Calculated properties

PET-OMAD-S (machine-learned potential) predicts that Ag3Cu3In2 (Pm) has a G_Hill of 27.58 GPa and an aggregate Young's modulus Y (VRH) of 76.09 GPa.
SevenNet-l3i5+D3(BJ) (machine-learned potential) gives Ba2Hf7Se16 (R-3) a G_Hill of 24.81 GPa, an aggregate Young's modulus Y (VRH) of 65.64 GPa, an elastic stiffness coefficient c11 of 98.84 GPa, an elastic stiffness coefficient c12 of 45.41 GPa, an elastic stiffness coefficient c13 of 45.32 GPa and an elastic stiffness coefficient c33 of 86.62 GPa.
SevenNet-0 (machine-learned potential) predicts that cubic BaTiO3 (Pm-3m) has a G_Hill of 98.24 GPa, an aggregate Young's modulus Y (VRH) of 244.7 GPa, an elastic stiffness coefficient c11 of 273.9 GPa, an elastic stiffness coefficient c12 of 103.2 GPa and an elastic stiffness coefficient c44 of 107.9 GPa. Experiment gives BaTiO3 (Pm-3m) a Young's modulus of 120 GPa (cubic, ceramic, above Tc), a C11 of 214 GPa (cubic), a C12 of 140 GPa (cubic) and a C44 of 119 GPa (cubic). Experiment gives BaTiO3 (P4mm) a shear modulus of 38 GPa (ceramic, 298 K, about 99% dense, ultrasonic).
DFT-PBE gives ordered InGa0.5Al0.5Se3 (P-6m2) (remark: doubtful) a G_Hill of 18.91 GPa, an aggregate Young's modulus Y (VRH) of 51.07 GPa, an elastic stiffness coefficient c11 of 78.27 GPa, an elastic stiffness coefficient c12 of 59.79 GPa, an elastic stiffness coefficient c13 of 32.01 GPa and an elastic stiffness coefficient c33 of 106.9 GPa.
PET-OMat-S (machine-learned potential) gives Al3PAs2 (Imm2) (on the lattice of Ga3PAs2) a G_Hill of 41.42 GPa, an aggregate Young's modulus Y (VRH) of 103.7 GPa, a Poisson's ratio from the Hill-averaged bulk and shear moduli of 0.251, a polycrystalline longitudinal elastic wave velocity v_l of 6.262 km s⁻¹, a v_t (polycrystal) of 3.609 km s⁻¹ and an elastic Debye temperature θ_D of 420.9 K.
PBE+D3(BJ) gives ordered In0.5Ga0.5Se0.75Te0.25 (P3m1) a G_Hill of 16.30 GPa, an aggregate Young's modulus Y (VRH) of 40.89 GPa, an elastic stiffness coefficient c11 of 70.08 GPa, an elastic stiffness coefficient c12 of 20.90 GPa and an elastic stiffness coefficient c13 of 12.81 GPa.
GFN1-xTB (tight binding) gives 2H-WS2 (remark: doubtful: it relaxed to a cell whose proportions differ from the given one's by over 8%) a G_Hill of 36.84 GPa, an aggregate Young's modulus Y (VRH) of 92.55 GPa, an elastic stiffness coefficient c11 of 204.7 GPa, an elastic stiffness coefficient c12 of 39.96 GPa and an elastic stiffness coefficient c13 of 15.16 GPa. In experiments on WS2 (P63/mmc), the Young's modulus is 302.4 GPa (monolayer).
PET-OMat-S (machine-learned potential) predicts that beta-Co has a G_Hill of 97.32 GPa, an aggregate Young's modulus Y (VRH) of 244.9 GPa, an elastic stiffness coefficient c11 of 240.7 GPa, an elastic stiffness coefficient c12 of 132.7 GPa, an elastic stiffness coefficient c44 of 144.3 GPa and a Poisson's ratio from the Hill-averaged bulk and shear moduli of 0.258. In the lab, it shows a Young's modulus of 199.7 GPa (β (fcc), 298 K), a C11 of 225 GPa (298 K), a C12 of 160 GPa (298 K), a C44 of 92 GPa (298 K) and a Poisson's ratio of 0.337 (β (fcc), 298 K). In the lab, Co (ε, hcp, P63/mmc) shows a shear modulus of 77.3 GPa.
PET-OMat-S (machine-learned potential) gives K2ReI6 (Fm-3m) (remark: not the ground state) a G_Hill of 3.31 GPa, an aggregate Young's modulus Y (VRH) of 8.99 GPa, an elastic stiffness coefficient c11 of 13.38 GPa, an elastic stiffness coefficient c12 of 9.31 GPa, an elastic stiffness coefficient c44 of 4.58 GPa and a Poisson's ratio from the Hill-averaged bulk and shear moduli of 0.359.
PET-OMat-S (machine-learned potential) predicts that PtCuTe2 (P4/mmm) has a G_Hill of 18.53 GPa, an aggregate Young's modulus Y (VRH) of 52.03 GPa, an elastic stiffness coefficient c11 of 114.3 GPa, an elastic stiffness coefficient c12 of 109.7 GPa, an elastic stiffness coefficient c13 of 47.29 GPa and an elastic stiffness coefficient c33 of 177.7 GPa.
PET-OMAD-S (machine-learned potential) predicts that La2WS6 (R-3) has a G_Hill of 11.13 GPa, an aggregate Young's modulus Y (VRH) of 29.57 GPa, an elastic stiffness coefficient c11 of 61.84 GPa, an elastic stiffness coefficient c12 of 40.76 GPa, an elastic stiffness coefficient c13 of 15.82 GPa and an elastic stiffness coefficient c33 of 27.22 GPa.
DFT-PBEsol predicts that wurtzite BeTe has a G_Hill of 40.97 GPa, an aggregate Young's modulus Y (VRH) of 100.4 GPa, an elastic stiffness coefficient c11 of 120.6 GPa, an elastic stiffness coefficient c12 of 35.93 GPa and an elastic stiffness coefficient c13 of 23.89 GPa.
DFT-PBE predicts that Cu2ClI (Pmc21) has a G_Hill of 12.62 GPa and an aggregate Young's modulus Y (VRH) of 34.36 GPa.
GFN1-xTB (tight binding) gives wurtzite GaP (P63mc) a G_Hill of 39.14 GPa, an aggregate Young's modulus Y (VRH) of 98.78 GPa, an elastic stiffness coefficient c11 of 125.9 GPa, an elastic stiffness coefficient c12 of 46.31 GPa, an elastic stiffness coefficient c13 of 32.77 GPa and an elastic stiffness coefficient c33 of 146.6 GPa. Measurements on GaP (F-43m) find a shear modulus of 56 GPa (polycrystal, 298 K) and a Young's modulus of 142 GPa.
DFT-PBEsol predicts that MgZr2N3Cl (P4/mmm) has a G_Hill of 75.23 GPa, an aggregate Young's modulus Y (VRH) of 196.0 GPa, an elastic stiffness coefficient c11 of 373.6 GPa, an elastic stiffness coefficient c12 of 86.56 GPa, an elastic stiffness coefficient c13 of 54.84 GPa and an elastic stiffness coefficient c33 of 353.6 GPa.
Stillinger-Weber (force field) gives CdZnS2 (P3m1) a G_Hill of 38.28 GPa, an aggregate Young's modulus Y (VRH) of 98.90 GPa, an elastic stiffness coefficient c11 of 138.4 GPa, an elastic stiffness coefficient c12 of 52.41 GPa, an elastic stiffness coefficient c13 of 48.91 GPa and an elastic stiffness coefficient c33 of 135.2 GPa.